| Compound | Space group | Case | Method | Result | observed |
|---|---|---|---|---|---|
| double perovskite Ba2LuRuO6 | - | - | HSE | largest local magnetic moment (spin contribution) 2.141 μ_B | ordered moment 2.43 μB (powder, for Ru, 5 K, elastic neutron scattering) |
| Hf2Pd3Au4 | C2/m | +2.4% uniaxial strain along [010] | HSE | DOS near EF (about ±0.2 eV) 0.264 states/eV per atom; energy difference ΔE with respect to the unstrained lattice 3.239 meV per atom; σ (uniaxial, tension positive) 2.419 GPa | - |